Simulation summary

Within r²SCAN, wurtzite MgTe (uniaxial strain ε = -1.5% along [112̄0]) is found to have a calculated VBM–CBM gap of 3.11 eV. When unstrained MgTe (β, wurtzite, P63mc) is measured, the band gap is 3.49 eV (direct). Within HISS, InCrGaF₆ [No. 5] is found to have a calculated VBM–CBM gap of 4.57 eV. Within GGA-PBEsol, Ti₂W₅ [No. 12] (uniaxial strain ε = +1.6% along [010]) is found to have a calculated VBM–CBM gap of 0.00 eV. Within HSE06+D3, InGa₇Te₂Se₆ [No. 156] is found to have a calculated VBM–CBM gap of 0.84 eV. Within HSE06+D3, Te₂Se [No. 160] is found to have a calculated VBM–CBM gap of 0.81 eV. AgAuB₂S₄ [No. 82] was studied in HSE12, where its calculated VBM–CBM gap equals 2.98 eV. Zn2PN3 [Cmc21] (-2.4% uniaxial strain along [100]) was studied in HSE, where its calculated VBM–CBM gap equals 4.17 eV. As measured, Zn2PN3 (Cmc21) has an optical gap of 3.7 eV (at an unstated temperature, by diffuse reflectance spectroscopy, on a powder). Within HSE06@PBE, Ge2STe [R3m] (-0.75% biaxial strain in the (0001) plane) is found to have a calculated VBM–CBM gap of 0.51 eV. Sn₂Si₁₁C [No. 44] was studied in GFN1-xTB (tight binding), where its calculated VBM–CBM gap equals 0.00 eV. Mo₅Ge₃ [No. 140] was studied in GGA-PBEsol, where its calculated VBM–CBM gap equals 0.00 eV. Experimentally, it has a band gap of 0 eV (metallic, no gap). Ti₃V₂Hf₃ [No. 71] (at p = 12 GPa) was studied in WC, where its calculated VBM–CBM gap equals 0.00 eV. LiAgGa₂Sn₂Se₈ [No. 44] was studied in GGA-PBEsol (remark: doubtful: the gap is so narrow that the bands may be crossed or inverted), where its calculated VBM–CBM gap equals 0.14 eV. Within r²SCAN, Mg₂GdCu [No. 139] is found to have a calculated VBM–CBM gap of 0.00 eV. Within r2SCAN+D3(BJ), C₄Cl₃CoO₄Si [No. 146] is found to have a calculated VBM–CBM gap of 4.13 eV. Within GGA-PBEsol, Pb₃GeTeSSe₂ [No. 12] (same cell size and shape as Pb₃SnTeSSe₂) is found to have a calculated VBM–CBM gap of 0.28 eV. C₁₂O₁₂Ru₄S₄ [No. 217] (at p = 1.5 GPa) was studied in HSE, where its calculated VBM–CBM gap equals 3.51 eV.